PBEsol gives Ba₂HfO₆Ti in No. 225 (remark: without LO-TO splitting) a top optical phonon of 784 cm-1.
HSE06 predicts that CsClF4 in C2/m (remark: without LO-TO splitting) has a top optical phonon of 536 cm-1.
r2SCAN predicts that GeMgNa₂S₄ in No. 121 (remark: without LO-TO splitting) has a top optical phonon of 411 cm-1.
PBE predicts that ClLuSe in No. 11 (remark: without LO-TO splitting) has a top optical phonon of 205 cm-1.
r2SCAN predicts that IO₂Ta in No. 63 (remark: without LO-TO splitting) has a top optical phonon of 789 cm-1.
r2SCAN predicts that NaLi2BN2 in I4mm (remark: without LO-TO splitting) has a top optical phonon of 1731 cm-1.
r2SCAN gives CaO₆P₂ in No. 15 (remark: without LO-TO splitting) a top optical phonon of 1322 cm-1.
r2SCAN gives LiMgSb₂Y in No. 156 (remark: without LO-TO splitting) a top optical phonon of 317 cm-1.
r²SCAN+D4 gives Cl₃Ge in No. 148 (remark: without LO-TO splitting) a top optical phonon of 429 cm-1.
r2SCAN predicts that LiTiPdIn in F-43m (remark: without LO-TO splitting) has a top optical phonon of 395 cm-1.
r2SCAN gives As₂Ba₂O₇ in No. 5 (remark: without LO-TO splitting) a top optical phonon of 878 cm-1.
r2SCAN gives AuF₄Na in No. 124 (remark: without LO-TO splitting) a top optical phonon of 599 cm-1.
r2SCAN gives cubic BaF2 in Fm-3m (remark: without LO-TO splitting) a top optical phonon of 243 cm-1. Experimentally, it has a highest zone-centre phonon of 240.9 cm⁻¹ (fluorite, single crystal, 300 K, Raman spectroscopy).
r2SCAN predicts that CsZnI3 in P-1 (remark: without LO-TO splitting) has a top optical phonon of 204 cm-1.
r2SCAN predicts that DyNaO₆Ti₂ in No. 31 (remark: without LO-TO splitting) has a top optical phonon of 807 cm-1.
r2SCAN predicts that Li5ScCl8 in Cmmm (remark: without LO-TO splitting) has a top optical phonon of 389 cm-1.
r²SCAN+rVV10 predicts that K₂S₃ in No. 36 (remark: without LO-TO splitting) has a top optical phonon of 462 cm-1.
r²SCAN+rVV10 gives PdS₂Ti in No. 156 (remark: without LO-TO splitting) a top optical phonon of 373 cm-1.
r2SCAN gives LiO₂Tl in No. 166 (remark: without LO-TO splitting) a top optical phonon of 445 cm-1.
r²SCAN+rVV10 gives ClISb₂Se₂ in No. 31 (remark: without LO-TO splitting) a top optical phonon of 225 cm-1.
r2SCAN predicts that O₆SU in No. 84 (remark: without LO-TO splitting) has a top optical phonon of 1193 cm-1.
r2SCAN predicts that VO2F in Cc (remark: without LO-TO splitting) has a top optical phonon of 1048 cm-1.
r²SCAN+rVV10 predicts that CuLaOS in No. 129 (remark: without LO-TO splitting) has a top optical phonon of 473 cm-1.
r²SCAN+rVV10 gives In₂Se₄Te in No. 87 (remark: without LO-TO splitting) a top optical phonon of 244 cm-1.
r2SCAN predicts that Na3Sc(BO3)2 in Pnnm (remark: without LO-TO splitting) has a top optical phonon of 1418 cm-1.
r2SCAN predicts that Sb2SeS2 in P3m1 (remark: without LO-TO splitting) has a top optical phonon of 267 cm-1.
r²SCAN+rVV10 gives CdCu₂GeS₄ in No. 7 (remark: without LO-TO splitting) a top optical phonon of 382 cm-1. Measurements on CdCu2GeS4 (Pmn21) find a highest zone-centre phonon of 388 cm⁻¹ (powder, 295 K, micro-Raman).
r²SCAN+rVV10 gives Bi₂CsS₄Tl in No. 6 (remark: without LO-TO splitting) a top optical phonon of 261 cm-1.
PBEsol predicts that Bi₂F₇Rb in No. 59 (remark: without LO-TO splitting) has a top optical phonon of 426 cm-1.
r2SCAN gives O₂Zr in No. 62 (remark: without LO-TO splitting) a top optical phonon of 710 cm-1. In the lab, O2Zr (monoclinic, P21/c) shows a highest zone-centre phonon of 757 cm⁻¹ (highest Raman-active mode, Raman spectroscopy).
r2SCAN gives wurtzite ClLi (remark: without LO-TO splitting) a top optical phonon of 375 cm-1. Measurements on ClLi (Fm-3m) find a highest zone-centre phonon of 201 cm⁻¹ (film, far-infrared transmission).
r2SCAN predicts that ZnSeS2 in Ama2 (remark: without LO-TO splitting) has a top optical phonon of 369 cm-1.